crystal, symmetry, system, expt., functional, remark, result
monoclinic C5OsSe5, C2/c, on the lattice of C5FeSe5, -, DFT-HSE06, -, theoretical band gap 1.65 eV
LaZn2GeSb, P4/nmm, -, -, OFR2, doubtful: it includes the strain energy of another functional's geometry, E_f -0.43 eV atom⁻¹
Zr2PtNi3In2, P-4m2, -, -, DFT-HSE06, -, theoretical band gap 0.00 eV
tetragonal ordered HgS0.5Se0.25Te0.25, P-4m2, -, -, DFT-PBEsol, -, theoretical band gap 0.00 eV
orthorhombic HfTi2Pt, Ama2, -, -, r²SCAN+rVV10, -, electronic DOS in a window of about ±0.2 eV centered on the Fermi energy 1.150 states/eV per atom
cubic ordered CsTa0.75Nb0.25O3, Im-3m, -, -, vdW-DF3-opt2, -, theoretical E_g^dir 1.706 eV
orthorhombic Sc2Se2Te, Immm, -0.5% biaxial strain in the (001) plane, -, DFT-HSE06, -, maximum first-shell Te–neighbour separation r_max 2.900 Å; strain perpendicular to the (001) plane 0.391 %
HfSi2C3, P3m1, -, -, r²SCAN+rVV10, -, average volume per atom 11.5 Å³/atom
cubic MgNbCu2, Fm-3m, -, -, DFT-r2SCAN, -, electronic DOS in a window of about ±0.2 eV centered on the Fermi energy 0.511 states/eV per atom; avg. Fermi velocity v_F 4.504 10⁵ m/s; Hill shear modulus 59.29 GPa; polycrystalline Young's modulus (Hill) 154.8 GPa; c11 177.4 GPa; c12 110.3 GPa
FeSi, P63/mmc, started as wurtzite, "FeSi (phase not stated): saturation moment per atom = 0.1 μB (5 K, disordered alloy, per Fe atom, magnetisation measurements)", WC, -, net magnetization 0.65 μB per atom
cubic In4SnSe4, Pa-3, -, "band gap = 1.6 eV (powder, diffuse reflectance UV-visible spectroscopy)", BEEF-vdW, -, theoretical band gap 0.73 eV
delta-U2Ti, -, -, -, DFT-PBEsol, -, electronic DOS in a window of about ±0.2 eV centered on the Fermi energy 1.419 states/eV per atom; avg. Fermi velocity v_F 2.243 10⁵ m/s
orthorhombic Co2Pd3Fe, Pmm2, "-1.5% uniaxial strain along [001], other dimensions held", -, DFT-PBEsol, -, net magnetization 1.26 μB per atom
orthorhombic ordered Hg0.5Cd0.5S0.75Se0.25, Pmm2, -, -, SCAN, -, E_f -0.46 eV atom⁻¹
rhombohedral ordered In0.5Ga0.5P0.25Sb0.75, R-3m, -, -, SevenNet-0 (machine-learned potential), -, lowest ω_opt(Γ) (< 0 if imaginary) 20.29 cm⁻¹
monoclinic MoCo2NiSi5, Cm, +1% uniaxial strain along [001], -, GFN1-xTB (tight binding), -, average volume per atom 14.9 Å³/atom